DFT results

compound; symmetry; system; functional; remark; result; expt.
TiHf2NbSi4; Pmmm; -; vdW-DF-cx; -; electronic DOS in a window of about ±0.2 eV centered on the Fermi energy 0.515 states/eV per atom; -
CaRuO3; Imma; -; DFT-PBEsol; -; "electronic DOS in a window of about ±0.4 eV centered on the Fermi energy 0.631 states/eV per atom; spin polarisation in the vicinity of the Fermi level -17.44 %; maximum local spin moment 0.745 μ_B"; -
Hf2Zr5CN6; Cm; (001) biaxial strain, ε = +2.4%; PET-OMat-S (machine-learned potential); -; "energy relative to the unstrained structure 18.64 meV/atom; average in-plane stress (tensile positive) 10.13 GPa"; -
CsCl-type LiPb; -; -; revPBE; -; "electronic DOS in a window of about ±0.2 eV centered on the Fermi energy 0.367 states/eV per atom; mean Fermi speed 13.29 10⁵ m/s"; -
oP10-FeB4; -; (100) biaxial strain, ε = -2.4%; DFT-PBEsol; -; V/N 7 A^3/atom; unstrained FeB4 (Pnnm): volume = 7.28 Å³/atom (diffraction)
BaSnO2Se; P4/mmm; -; DFT-PBE; -; ΔHf -1.4 eV/atom; -
Hf4WSi5; R-3m; under 9 GPa; DFT-r2SCAN; -; volume strain εV -5.786 %; -
Hf3Si3N8; P-6; -; PET-OMat-S+D3(BJ) (machine-learned potential); -; "Hill shear modulus 40.03 GPa; aggregate Young's modulus Y (VRH) 109.8 GPa; elastic stiffness coefficient c11 186.4 GPa; elastic stiffness coefficient c12 138.9 GPa; elastic stiffness coefficient c13 81.08 GPa; elastic stiffness coefficient c33 318.6 GPa"; -
Zn2PI; -; two-dimensional structure; DFT-PBEsol; doubtful; CBM depth below vacuum 2.8 eV; -
fluorite-type Al2Cu; Fm-3m; at 5 GPa; DFT-PBEsol; -; theoretical E_gap 0.0 eV; Al2Cu (Al2Cu type, I4/mcm) at ambient pressure: band gap = 0 eV (a metal, no gap)
Pb2FeTaO6; Fm-3m; -; DFT-r2SCAN; -; maximum local spin moment 4.150 μ_B; Pb2FeTaO6 (alloy, R3m): ordered moment = 3.08 μB (for Fe, 10 K, neutron powder diffraction)
HfNbGe4; F222; -; r²SCAN+rVV10; -; electronic DOS in a window of about ±0.2 eV centered on the Fermi energy 0.299 states/eV per atom; -
MgCu2-type Be2Ti; -; under 9 GPa; LAK; -; "electronic DOS in a window of about ±0.2 eV centered on the Fermi energy 0.312 states/eV per atom; spin polarisation in the vicinity of the Fermi level 36.00 %; maximum local spin moment 0.969 μ_B"; -
Pt2CoCu9; P4/mmm; -; DFT-PBEsol; -; V/N 12 A^3/atom; -
Ga3AlN4; Pm; Pm-ordered, unlike-pair fraction 42%; PW91; doubtful: it includes the strain energy of another functional's geometry; energy measured from that of the Pm ordering with an unlike-pair fraction of 38% 0.020 meV/atom; -
Y3Ni6Si2; Im-3m; [111] axis strained uniaxially by -1.2%; DFT-PBE; -; V/N 15 A^3/atom; -
In2SeS; -; two-dimensional structure; DFT-r2SCAN; doubtful; CBM depth below vacuum 4.2 eV; -
zincite (ZnO); -; -; HSE06@PBE; -; theoretical E_gap 2.6 eV; band gap = 3.37 eV (300 K)
HfSi7C8; P3m1; -; GFN1-xTB (tight binding); doubtful; hole eff. mass (directional harmonic avg.) 1.611 m_e; -
CdZnTe2; R3m; (0001) biaxial strain, ε = +1%; bond-order (force field); without LO-TO splitting; ω_max(Γ) 223 1/cm; -
CaVS3; P4mm; FM state; SCAN; -; maximum local spin moment 1.223 μ_B; -
MgCd4ZnTe6; Cm; (001) biaxial strain, ε = +0.5%; DFT-PBE; -; conduction-band effective mass 0.08 m_e; -
xenotime-type ScPO4; -; -; SevenNet-l3i5 (machine-learned potential); -; ΔHf -2.9 eV/atom; -
LiCuCl2; R-3m; under 9 GPa; r²SCAN+D3(BJ); -; hole eff. mass (directional harmonic avg.) 1.409 m_e; -